Calculated properties

Compound & Symmetry & System & Functional & Remark & Mean atomic volume [Å³ per atom] & expt. \\
\hline
Ag₃KSe₄Zr & P-43m & +0.8% uniaxial strain along [110] & HSE06 hybrid DFT & - & 30.9 & - \\
CsH₅KNa₃ & Cm & - & r2SCAN meta-GGA & - & 20.1 & - \\
Br₂ILa & Cmc2₁ & - & optB86b-vdW & - & 34.0 & - \\
triclinic CaGe₂O₅ & - & -1% biaxial strain in the (100) plane & GGA-PBEsol & - & 11.2 & unstrained CaGe2O5 (P-1): volume = 11.35 Å³/atom (diffraction) \\
CoPt2Sn & P4/mmm & - & GGA-PBEsol & not the ground state & 14.9 & - \\
Au₂PRbSe₄ & I222 & - & WC & - & 27.9 & - \\
Y4NO3 & Pm-3m & - & TPSS & - & 14.0 & - \\
As₅BGa₂In₂ & I-4m2 & +3% uniaxial strain along [110] & GGA-PBEsol & - & 22.9 & - \\
AlTi & Pnma & - & r2SCAN-L & - & 15.9 & - \\
AgAl₂Au & P4mm & - & HSE06 hybrid DFT & - & 16.7 & - \\
AlCuRu & I4mm & - & DFT-LDA & - & 12.6 & - \\
Ag₄Al₃ & Immm & - & r2SCAN meta-GGA & - & 16.3 & - \\
B₂NP & Pmc2₁ & -1.2% biaxial strain in the (100) plane & r2SCAN meta-GGA & - & 8.5 & - \\
In2Ga2N3Sb & Pm & - & r2SCAN meta-GGA & - & 17.0 & - \\
Al₂ZnZr & Cmmm & - & r2SCAN meta-GGA & - & 16.7 & - \\
AgAuSe₂Sr₂Te₄Y₂ & Amm2 & - & SevenNet-0 (machine-learned potential) & - & 29.2 & - \\
Zn4SeTe3 & P4/mmm & - & SevenNet-0 (machine-learned potential) & - & 22.9 & - \\
CdGeLi₂Se₂Te₂ & Fmm2 & +2% biaxial strain in the (010) plane & r2SCAN meta-GGA & - & 28.5 & - \\
K3Sc3Se2STe3 & Cm & +1.6% uniaxial strain along [100] & r2SCAN+SOC & - & 28.9 & - \\
Hg₂MgTe₆Zn₃ & P3m1 & -3.6% uniaxial strain along [0001] & r2SCAN meta-GGA & - & 31.2 & - \\
In2Al2NSb3 & P3m1 & - & PET-OMAD-S (machine-learned potential) & - & 26.6 & - \\
RhSn₂ & I4/mcm & +3% biaxial strain in the (110) plane & r2SCAN meta-GGA & - & 20.4 & unstrained RhSn2 (I4/mcm): volume = 19.25 Å³/atom (diffraction) \\
NOTa & C2/m & +1.2% biaxial strain in the (100) plane & PET-OMAD-S (machine-learned potential) & - & 13.5 & unstrained NOTa (C2/m): volume = 13.51 Å³/atom (diffraction) \\
AgAlTe₂ & P4₂/m & - & PBEsol+D3(BJ) & - & 29.0 & AgAlTe2 (I-42d): volume = 29.31 Å³/atom (diffraction) \\
GaAlSeS & P3m1 & -2% biaxial strain in the (0001) plane & r2SCAN+rVV10 & - & 22.6 & - \\
Zr3CoNi2Si3 & P-62m & - & PET-OMat-S (machine-learned potential) & - & 14.8 & - \\
B2 YZn & Pm-3m & - & GGA-PBEsol & - & 21.8 & volume = 22.56 Å³/atom (diffraction) \\
MgSeTe₄Zn₄ & R3m & at 1 GPa & OFR2 & - & 27.1 & - \\
AgBaSi₃ & I4mm & - & DFT-LDA & - & 19.8 & - \\
CGe₂Si₂Zr & Imm2 & +1.5% biaxial strain in the (100) plane & GGA-PBEsol & - & 18.9 & - \\
LaO₄V & P4/nbm & at 3 GPa & r2SCAN meta-GGA & - & 13.1 & LaO4V (P21/c) at ambient pressure: volume = 13.91 Å³/atom (diffraction) \\
AlGaPoTe₄ & I-4 & - & PET-MAD-S 1.6 (machine-learned potential) & - & 33.4 & - \\